DFT results

[PBEsol] trigonal MgCd5S4Te2 in P3m1: volume = 27.5 Å³/atom
[r²SCAN+rVV10] monoclinic MoTiSe4 in C2/m: volume = 21.1 Å³/atom
[MS-PBEl] SrAgBi in P-6m2: volume = 31.5 Å³/atom; vs measured: SrAgBi (P63/mmc): volume 29.10 Å³/atom (diffraction)
[HSE06] trigonal Ba2Li6In in P-3m1: volume = 29.3 Å³/atom
[r²SCAN+rVV10] PtMoSe4 in C2/m: volume = 21.3 Å³/atom
[rev-vdW-DF2] monoclinic ZrTeSe4 in C2/m, -1.5% (100) biaxial strain: volume = 26.1 Å³/atom
[PET-OMAD-S (machine-learned potential)] rhombohedral MgZn6Se5Te2 in R3m, +0.8% (0001) biaxial strain: volume = 24.8 Å³/atom
[PBEsol] triclinic KAuS2O8 in P-1: volume = 14.4 Å³/atom; vs measured: KAuS2O8 (C2/c): volume 13.87 Å³/atom (diffraction)
[r²SCAN+D3(BJ)] AlSbSe in P21/m: volume = 29.3 Å³/atom
[MACE-MPA-0 (machine-learned potential)] tetragonal ZrCdAl2 in P4/mmm: volume = 18.5 Å³/atom
[BLYP] cubic TiRhAgSn in F-43m: volume = 18.1 Å³/atom
[PBEsol+D3(BJ)] cubic Na9PTe3 in Pm-3m: volume = 26.6 Å³/atom
[PET-MAD-S 1.6 (machine-learned potential)] Zr3Nb5Si8 in Pm: volume = 16.1 Å³/atom
[PBEsol] tetragonal Ca5Au4Cd in P4/mmm: volume = 23.5 Å³/atom
[PBEsol] MnFe3Co in I4mm (remark: doubtful: the cells may be in different spin or electronic states, so their differences needn't come from the stated change): volume = 10.9 Å³/atom
[PET-MAD-S 1.6+D3(BJ) (machine-learned potential)] rhombohedral AsCl3 in R-3, at 6 gigapascals: volume = 21.7 Å³/atom
[r2SCAN] PbNbO3 in Pm-3m: volume = 13.4 Å³/atom
[PET-MAD-S 1.6 (machine-learned potential)] SnCu2SbBi2 in Cm: volume = 24.5 Å³/atom
[PBEsol] tetragonal Cr5B3 in I4/mcm, -1.5% (001) biaxial strain: volume = 8.8 Å³/atom; vs measured: unstrained Cr5B3 (I4/mcm): volume 9.91 Å³/atom (diffraction)
[SevenNet-l3i5 (machine-learned potential)] orthorhombic Cu4Cd2SiGeS8 in Amm2: volume = 19.9 Å³/atom
[r2SCAN] tetragonal Cs2ScI5 in P4/mmm, uniaxially strained by -0.75% along [001]: volume = 50.6 Å³/atom
[HSE06] CsPbBr3 in P4/mbm, -2% uniaxial strain along [100]: volume = 41.0 Å³/atom; vs measured: unstrained CsPbBr3 (Pnma): volume 39.83 Å³/atom (diffraction)
[PBEsol] Sc3FeO6 in R-3 (remark: not the ground state): volume = 11.4 Å³/atom
[PET-OMat-S (machine-learned potential)] monoclinic Hf2TiPd4P4 in Pm: volume = 16.3 Å³/atom